Computed values

At the SCAN+rVV10 level, a rhombohedral Al3InAs3Sb(11-20) slab (R3m, No. 160) (4.2 Å film) shows an ionization potential (IP) of 5.61 eV. At the HSEsol level, an orthorhombic NpNaCO5(100) slab (Pmn21, No. 31) (12.2 Å film) shows a maximum local spin moment of 1.573 Bohr magnetons. At the HSE06 level, a neutral Ti-site vacancy (site 2 of 3) in orthorhombic Ni2Ti4P3 (Amm2, No. 38) (36-atom cell, from the pure elements) (remark: doubtful: it includes the strain energy of another functional's geometry) shows a defect formation energy of 2.35 eV. According to PBEsol, a hexagonal In6Ag3Ba2(10-10) slab (P-62m, No. 189) (7.4 Å film) has a WF of 3.08 eV. At the rev-vdW-DF2+SOC level, MnFeAl2 (Fm-3m) shows a total magnetic moment per atom of 0.65 μB/atom. When MnFeAl2 (alloy, Pm-3m) is measured, the saturation moment per atom is 0.44 μB (2 K, SQUID). According to HSE06, monoclinic Al4In3ScN8 (C2, No. 5) has a calculated largest energy gap near the Fermi level of 3.039 eV and a calculated energy gap between occupied and unoccupied states of 3.039 eV. According to PBEsol, the (010) surface of Co3PdNi6 (P21/m) (5.2 Å film) has a surface energy σ of 2.62 J/m2. At the r2SCAN level, hexagonal CrTiAs (P-62m, No. 189) shows an average DOS within approximately ±0.2 eV of the Fermi level of 0.582 states/eV per atom. According to r2SCAN, a trigonal Al2Au2MgBa(11-20) slab (P-3m1, No. 164) (6.7 Å film) has a surface energy σ of 0.92 J/m2. At the r2SCAN+D3(BJ) level, a sheet of 4H-AgI (P63mc) (2 layers) shows an ionization potential (IP) of 5.95 eV. According to PBEsol, CsCl-type AlIr (remark: doubtful) has an average DOS within approximately ±0.4 eV of the Fermi level of 0.320 states/eV per atom. At the HSE12 level, Pb replacing La (site 2 of 2) in rhombohedral NbLa2NaO6 (R3, No. 146) (1 in 6) shows a calculated largest energy gap near the Fermi level of 2.966 eV, a calculated energy gap between occupied and unoccupied states of 1.313 eV, a net magnetic moment of the simulation cell (spin only) of 1 Bohr magnetons and a maximum local spin moment of 0.165 Bohr magnetons. According to vdW-DF3-opt1, tetragonal Al2NiRh (P4/mmm, No. 123) (remark: doubtful: the average over energy may be far from the value at the Fermi level itself, and can even change the other way) has an average DOS within approximately ±0.4 eV of the Fermi level of 0.482 states/eV per atom. At the r2SCAN+rVV10 level, a rhombohedral NiBaF6(11-20) slab (R-3m, No. 166) (7.3 Å film) shows an E_vac − E_CBM of 6.89 eV. At the DD-r2SCANH level, monoclinic Lu2Si2O7 (C2/m, No. 12) shows a calculated largest energy gap near the Fermi level of 8.261 eV and a calculated energy gap between occupied and unoccupied states of 8.261 eV. Measurements on it find an optical gap of 7.15 eV (10 K, exciton peak in synchrotron VUV luminescence excitation). At the HISS level, a tetragonal CuCo4Sc5(110) slab (P4/mmm, No. 123) (8.7 Å film) shows a WF of 3.48 eV. At the HSE06 level, a monoclinic GaCdAgTe3(010) slab (Cm, No. 8) (8.9 Å film) shows an avg. NN distance rNN of 2.652 Å, a vertical distance between the film's topmost and bottommost nuclei of 7.452 Å and a shortest interatomic distance d_min of 2.545 Å. At the GAM level, Br replacing S (next to 4 Mg) in trigonal Cd3Mg3S2Se4 (P3m1, No. 156) (1 in 8) (remark: doubtful: it includes the strain energy of another functional's geometry) shows a substitutional energy of 1.13 eV. At the LDA level, P replacing O in orthorhombic GeO (Pca21, No. 29) (1 in 16) shows a net magnetic moment of the simulation cell (spin only) of 0.997 Bohr magnetons and a maximum local spin moment of 0.250 Bohr magnetons. According to HSE06, orthorhombic AuZr3C (Cmcm, No. 63) (remark: doubtful: it includes the strain energy of another functional's geometry) has a formation energy from the elements of -0.76 eV/atom. At the LDA level, monoclinic Na6AsPS8 (Pm, No. 6) shows a R at 589 nm of 14.47 %, a refractive index n (λ = 589 nm) of 2.228, an absorption index k at 589 nm of 0.002, a refractive index n (λ = 193 nm) of 2.055 and an absorption index k at 193 nm of 1.508. At the PBEsol level, a neutral Hf-on-Al antisite defect in cubic AlAuHf (F-43m, No. 216) (48-atom cell) shows a calculated largest energy gap near the Fermi level of 0.269 eV and a calculated energy gap between occupied and unoccupied states of 0.000 eV. At the PBEsol level, Ag replacing Ir (site 1 of 2) in tetragonal CoIr2Ru (I-4m2, No. 119) (1 in 16) (remark: doubtful) shows a unit cell dimension a of 3.721 Å, a unit-cell edge length c of 7.515 Å, an average distance from the impurity site to the 12 nearest atoms of 2.687 Å and a ΔV_atom/V_atom of 0.600 %. According to PBEsol, a triclinic MnCa2N3(001) slab (P-1, No. 2) (17.3 Å film) has a total magnetic moment per atom of 0.11 μB/atom.